Simulation summary

Calculations on WN2 (Fd-3m) with r2SCAN yield a volume of 25.8 Å³/atom. In experiments on WN2 (R-3m), the volume is 13.18 Å³/atom (diffraction).